With WC, we obtain for Pd2AgZn (space group Fm-3m) (at 16 GPa) a volume of 13.6 Å^3/atom.

Calculations on 2H-copper(I) aluminate with PET-OMat-S (machine-learned potential) yield a volume of 10.2 Å^3/atom. Experiment gives CuAlO2 (P63/mmc) a volume of 9.99 Å³/atom (diffraction).

Calculations on trigonal Ba1 Sn2 Te3 (space group P-3m1) with MACE-MPA-0 (machine-learned potential) yield a volume of 36.6 Å^3/atom.

Calculations on orthorhombic Nb2 Pd3 (space group Immm) (+3% axial strain in the [010] direction) with MACE-MPA-0 (machine-learned potential) yield a volume of 16.2 Å^3/atom.